Calculated properties

La16Ga15AlO48 in R-3; HSE; theoretical Eg 5.63 eV
titanium trisulphide (TiS3) in P2_1/m, no. 11; HSE; theoretical Eg 1.09 eV; vs measured: optical gap = 1.07 eV (at an unstated temperature, from the photocurrent's spectrum, on interconnected ribbons)
CuMg2InS4 in I-42m, no. 121; DD-r²SCANH with spin-orbit coupling; theoretical Eg 2.84 eV
SrZnO2 in Pnma; DD-RSH-CAM with spin-orbit coupling; theoretical Eg 5.31 eV; vs measured: SrZnO2 (Pnma): band gap = 3.95 eV (nanostructure, optical absorption edge)
columbite-(Fe) (ferrous niobate); HSE; theoretical Eg 2.00 eV; vs measured: optical gap = 2.08 eV (columbite, Fe2+ to Nb5+ charge-transfer transition)
Bi3ScO6 in R-3; HSE; theoretical Eg 3.46 eV
K2SO3 in P-3m1; HSE; theoretical Eg 6.34 eV
KScHBP2O9 in P-1, no. 2; HSE; theoretical Eg 7.11 eV
Bi2Zr4O11 in C2/c, no. 15; an optimally tuned hybrid with spin-orbit coupling; theoretical Eg 4.51 eV
Hf4N5 in I4/m, no. 87; r²SCAN+rVV10; theoretical Eg 0.00 eV
Al2SbP in I-42d, no. 122; DD-RSH-CAM with spin-orbit coupling; theoretical Eg 1.79 eV
GeSi7 in P-43m, no. 215; TASK; theoretical Eg 0.79 eV
ZnAl2GeN4 in Pmn2_1, no. 31; HSE; theoretical Eg 4.44 eV
IrOsSb4C6O6F26 in P1, no. 1; HSE; theoretical Eg 2.04 eV
GeSb2Se4 in R-3m, no. 166; HSE; theoretical Eg 0.42 eV
Sn6GeO8 in F-43m, no. 216; HSE; theoretical Eg 2.28 eV
ε-indium(II) selenide; G0W0 with spin-orbit coupling; theoretical Eg 1.39 eV; vs measured: band gap = 1.31 eV (4 K, near-band-edge photoluminescence peak)
PtGa24B7N32 in P1, no. 1; HSE; theoretical Eg 1.68 eV
La2O2Te in I4/mmm; HSE; theoretical Eg 2.78 eV
TiCoPt2 in P4/mmm; r²SCAN; theoretical Eg 0.00 eV
Ag16Cu8TcP7Se32 in P1, no. 1; HSE; theoretical Eg 1.29 eV
Ba4Mo3O10 in I4/mmm; HSE; theoretical Eg 0.00 eV
Na2Ga2S3 in C2/m, no. 12; HSE; theoretical Eg 2.93 eV
bismuth oxytelluride (Bi2O2Te) in I4/mmm, no. 139; HSE06 with spin-orbit coupling; theoretical Eg 0.09 eV
MgAs4 in P4_12_12, no. 92; HSE; theoretical Eg 1.43 eV
Mg2Ti2O5Cl2 in I4/mmm, no. 139; HSE; theoretical Eg 3.76 eV
monoclinic LiYO2 in P21/c; an optimally tuned hybrid with spin-orbit coupling; theoretical Eg 6.84 eV
La8Sc7VO24 in P-1, no. 2; HSE; theoretical Eg 3.15 eV
LiRhSn4 in I4/mcm, no. 140; r²SCAN; theoretical Eg 0.00 eV
CsDyZnO3 in Cmcm, no. 63; HSE (remark: 4f levels left out); theoretical Eg 4.48 eV
plutonium(III) iodide (PuI3) in Cmcm, no. 63; r²SCAN+rVV10; theoretical Eg 0.53 eV
ZnBeSe2 in P-4m2, no. 115; r²SCAN+rVV10; theoretical Eg 3.03 eV